Computed values

Ag₃Si₂ (R3̄m) | r2SCAN meta-GGA | mean density of states in a window of roughly ±0.2 eV centred on E_F: 0.276 states/eV per atom
MgInAl (Imma) | AM05 | mean atomic volume: 22.2 Å3/atom
Li₂YGaTe₄ (I4̄) | r2SCAN meta-GGA (remark: doubtful) | harmonic average of the effective mass of holes over crystal directions: 2.801 m_0
MnPdO₄ (P1̄) | rVV10 | largest single-site spin moment (m_max): 2.507 μB
PH₄Br (P4/nmm) | HSE06+D3 | lowest optical phonon frequency at Γ (imaginary shown as negative): 62.61 1/cm
wurtzite MgTe | MACE-MPA-0 (machine-learned potential) | mean atomic volume: 34.5 Å3/atom; vs experimental value: volume = 33.00 Å³/atom (diffraction)
BaAgAuF6 (C2) | vdW-DF3-opt1 (remark: doubtful: the gap is so narrow that the bands may be inverted) | harmonic average of the effective mass of holes over crystal directions: 1.454 m_0
Pd₄AuIn (C2/m), at 6 GPa | DFT (PBEsol) | lowest optical phonon frequency at Γ (imaginary shown as negative): 106.0 1/cm
NiNb₂O₆ (C2/m) | DFT (PBEsol) | lowest optical phonon frequency at Γ (imaginary shown as negative): -136.7 1/cm
CaMgPd₂Ga₂ (P3̄m1) | HSE06 hybrid DFT | mean density of states in a window of roughly ±0.2 eV centred on E_F: 0.314 states/eV per atom
Cu₂SiSe₂Te (Imm2) | PET-MAD-S 1.6 (machine-learned potential) | lowest optical phonon frequency at Γ (imaginary shown as negative): 55.83 1/cm | orientation-averaged phonon thermal conductivity at room temperature: 5.149 W/(m K) | mean κ_lat of the monoisotopic crystal at room temperature: 5.232 W/(m K)
MoV2S6 (R-3), +0.8% uniaxial strain along [11-20] | HSE06 hybrid DFT | theoretical bandgap energy: 0.00 eV